Computed values

formula; space group; case; functional; calculated band gap [eV]; experimental value
intermetallic MnFe4Co4Ni; P4mm; ε_[110] = -1.5%, uniaxial; r²SCAN; 0.00; -
SnGe3Se3Te; Pm; -; PBE0@PBE; 1.55; -
intermetallic In7Zn5; Pmm2; -; HSE06; 0.00; -
TaMoCo5Ni; P4/mmm; -; LDA; 0.00; -
YSiGe; P6/mmm; -; r2SCAN+SOC; 0.00; -
Sc4P2SbAsO16; Immm; ε_[010] = +2.4%, uniaxial; mBJ; 2.71; -
Ta2OsIr2NiZn2; C222; -; r²SCAN; 0.00; -
PN2Br5; P1; -; rev-vdW-DF2; 1.66; -
C9H6FeO8; P-1; at 0.5 GPa; optB88-vdW; 2.29; -
VSn2S6; R-3; -; MS1; 0.00; -
platinum monosulfide; P42/m; [100]–[001] shear strain: +2.25%; MS-PBEl; 0.32; unstrained PtS (P42/mmc): band gap = 0.64 eV (thermal gap)
WSBr2I2; P1; -; rev-vdW-DF2; 0.71; -
scandium lanthanum aluminum oxide ScLaAl2O6; P-3m1; -; HSE06; 5.21; -
Li2LaSbTe3S; Pm; -; GW (G₀W₀@r2SCAN); 1.55; -
In2AgSb; P4/mmm; -; HSE06; 0.00; -
GeSbTe3; R3m; -; r2SCAN+rVV10; 0.00; -
Mg3ZnTi2Si2O12; P1; lattice fixed to that of Mg3ZnGe2Si2O12; PBEsol; 3.35; -
intermetallic La3Ir7Pd2; R-3m; -; HSE06; 0.00; -
intermetallic V6SnPb; Pm-3; lattice fixed to that of V6AlSn; PBEsol; 0.00; -
lutetium copper oxide LuCuO2; R-3m; uniaxial [1-100] strain of -2.4%, laterally clamped; TASK; 3.25; -
ScSiO; R-3m; lattice fixed to that of YSiO; HSE06; 0.82; -
Cu2InGaTe4; Pmm2; -; HSE06; 0.77; Cu2InGaTe4 (alloy, I-42d): band gap = 1.27 eV (film, optical absorption)
Ti3Si5C8; P3m1; -; HSE06; 1.46; -
SrZnSi2O6; R-3; -; r²SCAN; 4.13; -
Au4In4TeSe7; Pm; -; revPBE0; 2.92; -
intermetallic Mg2Sc2Pt3; R-3m; under biaxial strain of +3% in the (0001) plane; WC; 0.00; -
potassium tantalum niobium oxide K2TaNbO6; Imm2; -; PBEsol; 1.90; KTa0.5Nb0.5O3 (alloy): band gap = 3.6 eV
Ta4AuC2Sb; P-6m2; lattice fixed to that of Ta4AuC2As; MS-PBEl; 0.00; -
HfZrGe2O8; Cm; -; r²SCAN; 4.25; -
C13H10N4O5; C2; under biaxial strain of +3% in the (010) plane; r2SCAN+D3(BJ)-ATM; 2.11; -
In3GaPAs3; P3m1; under biaxial strain of +0.75% in the (0001) plane; HSE06; 0.54; -
Co4AuSn5; P4/mmm; -; PBEsol; 0.00; -